{"compound": "FePI", "space_group": "#31", "system": "+2% uniaxial strain along [010]", "method": "GW (G0W0 from PBE)", "computed smallest direct gap [eV]": 0.742}
{"compound": "NaLiAs₂F₁₂", "space_group": "#166", "system": "at 3 GPa", "method": "PBEsol", "computed smallest direct gap [eV]": 4.776}
{"compound": "In4Se3S", "space_group": "P-6m2", "method": "HSE06@PBE", "computed smallest direct gap [eV]": 0.923}
{"compound": "MoWO₆", "space_group": "#99", "method": "LDA", "remark": "doubtful: the gap is so narrow that the bands may be crossed or inverted", "computed smallest direct gap [eV]": 0.115}
{"compound": "Y₃TaO₇", "space_group": "#20", "system": "+3.38% shear strain between [010] and [001]", "method": "HSE06", "computed smallest direct gap [eV]": 5.301}
{"compound": "AgZn₂GaO₄", "space_group": "#10", "system": "+2.4% uniaxial strain along [001]", "method": "LDA", "computed smallest direct gap [eV]": 0.793}
{"compound": "Zn₂SeTe", "space_group": "#160", "system": "+3% uniaxial strain along [0001]", "method": "r2SCAN", "computed smallest direct gap [eV]": 0.907, "experiment": "unstrained ZnSe0.5Te0.5 (alloy, F-43m): band gap = 2.3 eV"}
{"compound": "KCuO", "space_group": "I4/mmm", "system": "on the lattice of RbCuO", "method": "r2SCAN", "computed smallest direct gap [eV]": 1.537}
{"compound": "Cs₂YAgCl₆", "space_group": "#225", "method": "HSE06@PBE", "computed smallest direct gap [eV]": 5.949}
{"compound": "HfGeO₄", "space_group": "#65", "system": "+3% biaxial strain in the (001) plane, other dimensions held", "method": "LDA", "computed smallest direct gap [eV]": 1.411}
{"compound": "YInAl₂N₄", "space_group": "#160", "system": "on the lattice of YInGa2N4", "method": "PBEsol", "computed smallest direct gap [eV]": 1.870}
{"compound": "LaFeO₃", "space_group": "#167", "system": "spins alternating (0001) planes", "method": "PBEsol", "computed smallest direct gap [eV]": 0.442}
{"compound": "Pb2HfZrO6", "space_group": "I4mm", "method": "PBEsol", "computed smallest direct gap [eV]": 2.571}
{"compound": "Ga₂TeSe", "space_group": "#156", "method": "HSE06@PBE", "computed smallest direct gap [eV]": 0.970, "experiment": "GaTe0.5Se0.5 (alloy, monoclinic, C2/m): band gap = 1.8 eV (nanostructure, photoluminescence)"}
{"compound": "Ta₂O₅", "space_group": "#65", "system": "started as P2/m", "method": "HSEsol", "computed smallest direct gap [eV]": 4.064, "experiment": "Ta2O5 (Amm2): band gap = 4.0 eV (powder, diffuse reflectance)"}
{"compound": "Na₂YAgBr₆", "space_group": "#225", "method": "r2SCAN+rVV10", "computed smallest direct gap [eV]": 3.514}
{"compound": "CdZnCl₄", "system": "ultrathin sheet", "method": "HSE06", "computed smallest direct gap [eV]": 5.495}
{"compound": "In₂GaAlS₆", "space_group": "#187", "system": "at 3 GPa", "method": "HSE06@PBE", "computed smallest direct gap [eV]": 1.304}
{"compound": "SbI₃", "system": "ultrathin sheet, +0.8% biaxial strain in its plane", "method": "LDA", "computed smallest direct gap [eV]": 2.302}
{"compound": "GeSi₃", "space_group": "#160", "system": "at 2 GPa", "method": "LDA", "computed smallest direct gap [eV]": 1.319}
{"compound": "In₂SeS", "space_group": "#156", "system": "at 6 GPa", "method": "HSE06@PBE", "computed smallest direct gap [eV]": 1.543}
{"compound": "Y2Si3As4O3", "space_group": "P-421m", "method": "rSCAN", "computed smallest direct gap [eV]": 1.596}
{"compound": "SrCaTi₂O₆", "space_group": "#121", "method": "PBE", "computed smallest direct gap [eV]": 2.150}
{"compound": "Al₃SbAs₂", "space_group": "#44", "method": "HSE06@PBE", "computed smallest direct gap [eV]": 1.664}